| compound | symmetry | functional | remark | formation energy [eV per atom] | expt. |
|---|---|---|---|---|---|
| RbTaOI3Br | P1 | HSE06+D3(BJ) | - | -1.64 | - |
| Y5ScN4 | C2/m | r2SCAN | - | -1.55 | - |
| Pt3Ni2Au | P4/mmm | vdW-DF-C09 | doubtful: it includes the strain energy of another functional's geometry | -0.02 | - |
| Y6In3PN2 | C2/m | vdW-DF2 | doubtful: it includes the strain energy of another functional's geometry | -1.00 | - |
| K2PbSnBi2 | P3m1 | PBEsol | - | -0.25 | - |
| SrAl2O4 | P21/m | AM05 | - | -3.12 | SrAl2O4 (P21): formation enthalpy = -2325 kJ/mol, or -3.442 eV/atom (298 K, Barin's thermochemical tables) |
| TaPd | P4/nmm | SCAN | - | -0.39 | - |
| PbSbO2I | P21/m | r2SCAN | - | -1.26 | - |
| spinel hafnium(IV) nitride | - | r²SCAN+D3(BJ) | - | -1.90 | - |
| AgInSnTe4 | I-4 | MACE-MPA-0+D3(BJ) (machine-learned potential) | - | -0.17 | - |
| HfSi3C4 | P-4m2 | r2SCAN | - | -0.20 | - |
| ordered Sn1.25Si0.75C | P3m1 | r2SCAN | - | 0.53 | - |
| Zr3ZnC | Pm-3m | PET-MAD-S 1.6 (machine-learned potential) | - | -0.48 | - |
| ordered CsTa0.5Nb0.5O3 | Amm2 | HSE06 | doubtful: it includes the strain energy of another functional's geometry | -2.47 | - |
| ordered Mg0.4Hg0.4Zn0.2Te | R3m | BLYP+D3 | - | -0.55 | - |
| Ni2PtB3 | C2/m | PBEsol | - | -0.16 | - |
| HfAgGa | P-6m2 | HSE06 | - | -0.26 | - |
| LaNbO4 (lanthanum niobate) | P2/c | PBEsol | - | -3.21 | - |
| Au6LiAg | Cmmm | PET-OMat-S (machine-learned potential) | - | -0.22 | - |
| V2SnPtS8 | P3m1 | rVV10 | - | -0.67 | - |
| YCu2Sn | Fm-3m | HSE06 | - | -0.45 | - |
| ordered Rb0.2Cs0.2K0.6F | Cm | r2SCAN | - | -2.88 | - |
| Li2CaOS | P4/mmm | r2SCAN | - | -2.14 | - |
| ordered Hg0.4Zn0.6S0.4Se0.6 | R3m | r2SCAN | - | -0.60 | - |